How well do first-principles methods describe K3Fe2O4 (Fddd)?

### Volume
| source | value | notes |
|---|---|---|
| r2SCAN | 15.65 Å³/atom | calculated |
| expt. | 16.22 Å³/atom | diffraction |